- Ca1 F2 (Fm-3m), +1% equibiaxial strain in (110): r²SCAN strain energy per atom 1.264 meV atom⁻¹, mean in-plane stress (negative in compression) 1.488 GPa
- N2 V1 W1 (P-62m): DFT-LDA near-Fermi-level density of states (DOS, window half-width ≈ 0.4 eV) 0.464 states/eV per atom
- bcc Ta, -1% equibiaxial strain in (111): EAM (force field) mean atomic volume 17.8 Å³ per atom [experiment: unstrained Ta (Im-3m): volume = 18.06 Å³/atom (diffraction)]
- Nb2 Se6 Sn3 Ta1 (P-62m): GGA-PBEsol mean atomic volume 22.9 Å³ per atom